Simulation summary

Crystal	Symmetry	Case	Theory	Remark	Result	expt.
monoclinic TiSi2O6	No. 5	-1% (100) biaxial strain	PBEsol	-	low-frequency dielectric constant 5.6	-
orthorhombic CrLaGe2	No. 63	-	PET-OMat-S (machine-learned potential)	-	lowest optical-branch frequency at the BZ center (negative for an imaginary mode) 46.18 cm^-1	-
NaI	Fm-3m	-4.5% uniaxial strain along [111]	GW (G0W0 from LDA)	-	computed energy band gap 5.45 eV	unstrained NaI (Fm-3m): band gap 5.9 eV
tetragonal Sn7Ir5	No. 107	-	PBEsol	doubtful	density of states within about 0.4 eV of the Fermi energy 0.373 states/eV per atom	-
monoclinic PdPt2CoSi4	No. 6	-	LDA	-	density of states within about 0.2 eV of the Fermi energy 0.286 states/eV per atom	-
tetragonal SnRuBa2O6	No. 123	-	r2SCAN	doubtful	cell volume per atom 13.5 Å3/atom	-
TiN	-	uniaxially strained by +1% along [001]	PBE	-	cell volume per atom 9.7 Å3/atom	unstrained TiN (Fm-3m): volume 9.49 Å³/atom (diffraction)
tetragonal ordered Ba0.5Sr0.5TiO3	No. 123	+1.5% (100) biaxial strain	PBEsol	-	c lattice constant 7.987 Å; crystallographic density Dx 5.561 g cm⁻³; average nearest-neighbour interatomic distance 2.132 Å; shortest center-to-vertex distance in the O coordination polyhedron 1.950 Å; d_max from O to its first coordination shell 2.039 Å; relative change in the (100) interplanar spacing -0.949 %	-
rhombohedral SrBa2SeO6	No. 148	lattice fixed to that of Ba2SrWO6	PBEsol	doubtful	mh* (harmonic average over directions) 3.187 mₑ	-
SnSiO4	F-43m	at 5 GPa	PBE	-	cell parameter a 8.061 Å; crystallographic density Dx 2.673 g cm⁻³; average nearest-neighbour interatomic distance 1.649 Å; average of the 4 shortest interatomic distances from the Sn site 1.890 Å	-
HgZn3S4	P3m1	+1.5% biaxial strain in the (0001) plane, other dimensions held	LDA	-	computed lowest direct bandgap 0.572 eV	-
Cu3Se2Te	P3m1	-	PBEsol	-	cell volume per atom 20.3 Å3/atom	-